At the PBE+D3(BJ) level, NbW2MoS8 [P-6m2] shows a formation energy of -1.0 eV per atom.

At the rev-vdW-DF2 level, a sheet of GeSb2SeTe3 [R3m] (1 layer) shows a formation energy of -0.1 eV per atom.

At the PBE+D3(BJ) level, Bi3Sb3Se2STe6 [Cm] shows a formation energy of -0.2 eV per atom.

At the DFT (PBEsol) level, chalcopyrite zinc germanium arsenide shows a formation energy of -0.1 eV per atom. When it is measured, the formation enthalpy is -73.2 kJ/mol.

At the PET-OMat-S (machine-learned potential) level, Zn3MnS4 [#221] shows a formation energy of -0.5 eV per atom.

At the DFT (PBE) level, ordered Mg0.5Zn0.5In2S4 [#216] shows a formation energy of -0.7 eV per atom.

At the PBE+D3(BJ) level, VMoS2Te2 [#187] shows a formation energy of -0.6 eV per atom.

According to PET-OMAD-S (machine-learned potential), a two-dimensional structure of TaHfSSe3 [#8] (1L) (remark: doubtful: it includes the strain energy of another functional's geometry) has a formation energy of -1.1 eV per atom.

According to optB88-vdW, titanium monoselenide [#194] (remark: doubtful: it includes the strain energy of another functional's geometry) has a formation energy of -1.1 eV per atom. In the lab, TiSe (phase not stated) shows a formation enthalpy of -222 kJ/mol (298.15 K, provisional value, uncertainty 42 kJ/mol, phase homogeneity range uncertain, calorimetry).

At the MACE-MPA-0 (machine-learned potential) level, ZrTiO4 [Pc] shows a formation energy of -3.3 eV per atom. When ZrTiO4 (orthorhombic alpha-PbO2 type, disordered, Pbcn) is measured, the formation enthalpy is -2015 kJ/mol (powder, 298 K, oxide-melt solution calorimetry with tabulated oxide enthalpies).

According to r2SCAN meta-GGA, ordered Hg0.5Zn0.5Te [#160] has a formation energy of -0.4 eV per atom.

According to DFT (PBE), ordered ScNbAl1.5Ga0.5Sb2 [#8] (remark: doubtful: it includes the strain energy of another functional's geometry) has a formation energy of -0.2 eV per atom.

According to DFT (PBE), FeCoB2 [Amm2] has a formation energy of -0.4 eV per atom.

At the rSCAN level, WSSe [#164] (remark: doubtful: it includes the strain energy of another functional's geometry) shows a formation energy of -0.7 eV per atom.

According to MACE-MPA-0 (machine-learned potential), Ru3Sb [Pm-3m] has a formation energy of 0.2 eV per atom.

At the MACE-MPA-0 (machine-learned potential) level, ZnHgCdTe3 [#156] shows a formation energy of -0.4 eV per atom.

At the AM05 level, Ag2W3 [#69] (remark: doubtful: it includes the strain energy of another functional's geometry) shows a formation energy of 0.3 eV per atom.

According to r2SCAN+D3(BJ), GeSSe [#156] has a formation energy of -0.3 eV per atom.

According to DFT-LDA, rock-salt niobium carbide (remark: doubtful: it includes the strain energy of another functional's geometry) has a formation energy of -0.7 eV per atom. Experimentally, NbC (Fm-3m) has a formation enthalpy of -141 kJ/mol, or -0.731 eV per atom.

According to PET-OMat-S (machine-learned potential), rock-salt lutetium monoselenide [#225] has a formation energy of -1.6 eV per atom.

According to r2SCAN meta-GGA, ordered SnTe1.5Se0.5 [#8] (remark: doubtful: it includes the strain energy of another functional's geometry) has a formation energy of -0.2 eV per atom.

At the PET-OMAD-S+D3(BJ) (machine-learned potential) level, ordered SnS0.5Se1.5 [#11] (remark: doubtful: it relaxed to a cell whose proportions differ from the given one's by over 8%) shows a formation energy of -0.4 eV per atom.

According to vdW-DF-cx, Y4In4AlGaN10 [P2/m] (remark: doubtful: it includes the strain energy of another functional's geometry) has a formation energy of -1.0 eV per atom.

At the PBE+D3(BJ) level, a two-dimensional structure of ordered Hf0.5Ti0.5SSe [#6] (1L) shows a formation energy of -1.3 eV per atom.